We ran DD-RSH-CAM on Al5Sb3Te3 [Pmm2] (+1% biaxial strain in the (001) plane) and found that its calculated bandgap is 1.43 eV.
We ran PET-OMAD-S (machine-learned potential) on NaHg [Pm-3m] and found that its energy per atom referenced to the Cmcm structure is 20.06 meV/atom.
We ran r2SCAN meta-GGA on VP [I41md, no. 109] and found that its volume per atom is 13.2 Å³ per atom. Experimentally, VP (P63/mmc) has a volume of 13.62 Å³/atom (diffraction).
When Rb2Pt3S4 [Fmmm] (-3% biaxial strain in the (001) plane, other dimensions held) is calculated with DFT (PBEsol) (remark: doubtful), the harmonic mean of the directional hole effective masses is 1.569 m₀.
We ran CHGNet 0.3.0 (machine-learned potential) on NaLiB2C2 [P-6m2, no. 187] and found that its volume per atom is 8.7 Å³ per atom.
We ran OFR2 on Fe4O5 [Cmcm, no. 63] (remark: not the ground state) and found that its magnetic moment is 1.99 Bohr magnetons per atom.
We ran mBEEF on TiTaFeCo [F-43m] (-2% biaxial strain in the (001) plane) and found that its D(E) averaged from about 0.2 eV below to about 0.2 eV above EF is 0.627 states/eV per atom, its Fermi velocity averaged over the Fermi surface is 3.486 10⁵ m/s, its spin polarisation near the Fermi level is 54.53 %, its largest local magnetic moment (spin contribution) is 1.371 μ_B, its strain energy per atom is 12.53 meV/atom and its avg. in-plane stress (+ = tension) is -6.808 GPa.
When RhCu7 [Fm-3m, no. 225] is calculated with DFT-LDA, the calculated bandgap is 0.00 eV.
We ran PBEsol+DMFT on NiAuSn [I4/mmm, no. 139] and found that its highest long-lived on-site d-electron moment in the paramagnetic (PM) phase is 0.117 μ_B, its largest instantaneous d-shell magnetic moment is 0.968 μ_B and its quasiparticle mass renormalisation is 1.367.
When Ba3ZrTi2O9 [Amm2, no. 38] (under an applied pressure of 3 GPa) is calculated with HSE06 hybrid DFT, the calculated bandgap is 3.55 eV.
We ran r2SCAN+D3(BJ) on C2H10N2OTe3W [P21/c, no. 14] and found that its electron band mass is 1.79 m₀.
When BaSrSc4O8 [P1, no. 1] is calculated with DFT (PBEsol), the electron band mass is 0.53 m₀.
We ran MACE-MPA-0 (machine-learned potential) on Nb4MnCrB4 [P4/m, no. 83] and found that its softest optical mode frequency at q = 0 (negative if unstable) is 143.3 cm⁻¹.
When YNiIn [Pnma, no. 62] is calculated with PET-OMat-S (machine-learned potential), the formation enthalpy is -0.51 eV per atom.
We ran DFT-LDA on C26H8Br2F14N2O4 [P-1] (at 0.5 GPa) and found that its volume per atom is 10.2 Å³ per atom. In the lab, C26H8Br2F14N2O4 (P-1) at ambient pressure shows a volume of 11.57 Å³/atom (100 K, diffraction).
We ran r2SCAN meta-GGA on MgGeS2 [P4/mmm, no. 123] and found that its formation enthalpy is -0.89 eV per atom.